Computed values

Compound	Symmetry	Case	lab value	Functional	Remark	Result
CuInTeS	Cc	-	-	PET-OMat-S (machine-learned potential)	-	Hill-averaged shear modulus G_H 21.28 GPa; E_VRH 56.17 GPa; highest phonon frequency at q = 0 for the cell used in the calculation 272.7 cm⁻¹; E_mix (ref. CuInS2 and CuInTe2, both I-42d) 23.09 meV atom⁻¹; Poisson's ratio ν_H in the Hill approximation 0.320; longitudinal sound velocity v_l (polycrystalline) 3.862 km s⁻¹
Ga5AlN3As3	P31m	substitutional Ge on the As site (next to 1 Al and 3 Ga), substituted fraction x = 1/9	-	LDA	-	mean density of states in a window of roughly ±0.4 eV centred on E_F 0.157 states/eV per atom
zirconium molybdenum germanide (Zr2MoGe2)	P4/mbm	(101)-oriented surface, d_slab = 9.9 Å	-	PBEsol	-	surface formation energy 2.33 J/m^2
TlSbTeO6	P312	(11-20)-oriented surface, d_slab = 10.6 Å	-	HISS	-	calculated smallest valence-to-conduction band gap at the same k-point 3.926 eV
L12 Pt3Al	-	substitutional Rh on the Al site, substituted fraction x = 1/8	-	r2SCAN+D3(BJ)	-	mean density of states in a window of roughly ±0.4 eV centred on E_F 0.756 states/eV per atom
titanium tungsten aluminum carbide (Ti2W2AlC3)	P63mc	-	-	r²SCAN	-	unit-cell edge length a 3.030 Å; c lattice constant 23.70 Å
MgPb2SSe2	P3m1	(11-20)-oriented surface, d_slab = 4.1 Å	-	sX-LDA	-	CBM depth below vacuum 3.13 eV
Cr-Au compound CrAu8	I4/mmm	substitutional Pt on the Au site (next to 10 Au and 2 Cr), substituted fraction x = 1/24	-	r²SCAN	doubtful	total magnetic moment per cell 13.59 μ_B
Zr-Au-Ga compound ZrAuGa	Pnma	-	-	SevenNet-0 (machine-learned potential)	doubtful: it relaxed to a cell whose proportions differ from the given one's by over 8%	B_0 128 GPa
chalcopyrite silver thioaluminate	-	substitutional Pb on the Ag site, substituted fraction x = 1/8	-	PBEsol	-	substitutional energy 1.81 eV
rubidium hexafluororuthenate(V)	R-3m	(11-20)-oriented surface, d_slab = 3.9 Å	-	r²SCAN	-	net magnetic moment μ 0.38 μB per atom
rhodium tungsten oxide (Rh2WO6)	P42/mnm	-	-	rMS-RPBEl	-	mean density of states in a window of roughly ±0.4 eV centred on E_F 0.234 states/eV per atom
Ni3Bi2Te2	-	(001) film, about 12 Å thick (on the ordered crystal's own axes), with As for the outermost Bi	-	r²SCAN	-	mean density of states in a window of roughly ±0.2 eV centred on E_F 0.585 states/eV per atom
CsRb3K2As2	P3m1	Sn substituting for As (next to 1 Cs, 3 K and 7 Rb), 1 in 8	-	r²SCAN	-	unit-cell edge length a 5.964 Å; c lattice constant 11.17 Å; mean dopant–neighbour distance over the 11 closest atoms 3.848 Å; volumetric strain based on volume per atom 3.086 %
tin zirconium molybdenum sulfide (SnZr2MoS8)	C2/m	neutral interstitial Zr, simulation box of 24 atoms	-	BLYP	-	mean density of states in a window of roughly ±0.4 eV centred on E_F 0.417 states/eV per atom
Sn2Ge6SeTe7	P1	neutral interstitial Sn, simulation box of 32 atoms	-	r²SCAN	-	calculated ε(lowest unoccupied) − ε(highest occupied) 0.000 eV
Rb2AuCl	R-3m	(10-10) surface, 6.8 Å film	-	optB88-vdW	-	calculated band gap 1.04 eV
Sn4As3S	Cmmm	-	-	HSE06	-	mean density of states in a window of roughly ±0.4 eV centred on E_F 0.361 states/eV per atom
HgAl2Po4	I-4	substitutional Te on the Po site, substituted fraction x = 1/20	-	r²SCAN	-	substitutional energy -0.37 eV
alpha-Sr2CrO4	-	-	-	v2-sregTM	-	mean density of states in a window of roughly ±0.4 eV centred on E_F 0.352 states/eV per atom; spin polarization near the Fermi level 99.19 %; maximum local spin moment 1.864 μ_B
Ni-Cu compound Ni7Cu3	C2/m	-	-	PBEsol	-	B_0 212 GPa
InGaNAs	R3m	(11-20) surface, 7.4 Å film	-	HSE06	-	calculated band gap 0.86 eV
gallium monosulfide	R-3m	substitutional Te on the Ga site, substituted fraction x = 1/14	GaS (3-layer polytype, R-3m): band gap = 2.55 eV (film, room-temperature photoluminescence)	rVV10	doubtful	calculated largest spacing between adjacent energy levels near the Fermi level 0.227 eV
Hf2V2C3N	C2/m	-	-	PBEsol	-	cell volume per atom 10.3 Å³/atom